Volume, by material and method

Sc3As2 (Pnma): calculated: DFT-PBEsol 19.79 Å³/atom; DFT-r2SCAN 20.55 Å³/atom; MACE-MPA-0 (machine-learned potential) 20.37 Å³/atom | experiment: 20.49 Å³/atom (diffraction)
PuGe2 (I41/amd): calculated: DFT-r2SCAN 21.86 Å³/atom | experiment: 19.36 Å³/atom (diffraction)
kyanite (Al2SiO5) (P-1): calculated: DFT-PBE 9.519 Å³/atom; PET-OMAD-S (machine-learned potential) 9.25 Å³/atom; PBE0 9.17 Å³/atom; DFT-r2SCAN 9.17 Å³/atom; DFT-PBEsol 9.25 Å³/atom; DFT-HSE06 9.17 Å³/atom; r2SCAN0 9 Å³/atom; PET-OMat-S (machine-learned potential) 9.477 Å³/atom | experiment: 9.17 Å³/atom (diffraction)
Tm(SO4)(OH) (P21/c): calculated: DFT-r2SCAN 10.65 Å³/atom | experiment: 10.72 Å³/atom (100 K, diffraction)
SrZnPF (P4/nmm): calculated: DFT-r2SCAN 18.15 Å³/atom; r2SCAN+rVV10 17.88 Å³/atom; SevenNet-0+D3(BJ) (machine-learned potential) 17.71 Å³/atom; PBE+D4 18.16 Å³/atom; DFT-PBEsol 17.71 Å³/atom; DFT-HSE06 18.39 Å³/atom; mBEEF 18.57 Å³/atom; DFT-PBE 18.55 Å³/atom | experiment: 18.31 Å³/atom (diffraction)
C10H10Br2HgN6O2 (P-1): calculated: r2SCAN+rVV10 11.33 Å³/atom | experiment: 12.17 Å³/atom (298 K, diffraction)
C5H3BrO2 (P21/c): calculated: r2SCAN+rVV10 11.77 Å³/atom | experiment: 12.53 Å³/atom (173 K, diffraction)
C6H9IO4 (P212121): calculated: r2SCAN+rVV10 9.22 Å³/atom | experiment: 9.51 Å³/atom (120 K, diffraction)
NP-LaPtSn: calculated: DFT-PBE 24.46 Å³/atom; DFT-PBEsol 23.38 Å³/atom; r2SCAN+rVV10 23.83 Å³/atom; PET-OMat-S (machine-learned potential) 24.41 Å³/atom; DFT-r2SCAN 24.17 Å³/atom | experiment: 23.63 Å³/atom (diffraction)
Cu2Sb-type MnAlGe: calculated: DFT-PBEsol 14.38 Å³/atom; DFT-r2SCAN 14.84 Å³/atom; DFT-PBE 14.95 Å³/atom; DFT (LDA) 13.97 Å³/atom; r2SCAN+rVV10 14.71 Å³/atom; SOGGA 14.27 Å³/atom; rev-vdW-DF2 14.77 Å³/atom; PET-OMat-S (machine-learned potential) 14.86 Å³/atom | experiment: 15.15 Å³/atom (diffraction)
Cu(NO3)2 (Pmn21): calculated: DFT-r2SCAN 13.12 Å³/atom; r2SCAN+U 13.07 Å³/atom; r2SCAN+U+rVV10 12.37 Å³/atom | experiment: 12.92 Å³/atom (diffraction)
Na5SnAs3 (P21/c): calculated: DFT-r2SCAN 24.52 Å³/atom | experiment: 24.83 Å³/atom (diffraction)
Pb2OClF (Cmme): calculated: MACE-MPA-0 (machine-learned potential) 22.32 Å³/atom; DFT-r2SCAN 21.04 Å³/atom; DFT-PBE 22.04 Å³/atom; SevenNet-l3i5 (machine-learned potential) 22.1 Å³/atom | experiment: 20.61 Å³/atom (diffraction); 20.55 Å³/atom (diffraction); 20.66 Å³/atom (diffraction)
TiOBr (Pmmn): calculated: DFT-r2SCAN 19.4 Å³/atom; PBE0 20.95 Å³/atom; DFT (LDA) 16.86 Å³/atom; SCAN 19.27 Å³/atom; DFT-PBE 20.84 Å³/atom; DFT-HSE06 21 Å³/atom; DFT-PBEsol 18.17 Å³/atom; optB88-vdW 18.14 Å³/atom | experiment: 18.77 Å³/atom (diffraction)
In(TeO3)F (P21/c): calculated: HSE06+D3 14.22 Å³/atom; r2SCAN+rVV10 14.29 Å³/atom; DFT-r2SCAN 14.83 Å³/atom | experiment: 14.35 Å³/atom (293 K, diffraction)
C6H10Br2HgN2S4 (P-1): calculated: r2SCAN+rVV10 13.7 Å³/atom; rVV10 13.89 Å³/atom; PET-MAD-S 1.6+D3(BJ) (machine-learned potential) 14 Å³/atom; r2SCAN+D3(BJ) 13.86 Å³/atom; HSE06+D3 14.43 Å³/atom | experiment: 14.02 Å³/atom (293 K, diffraction)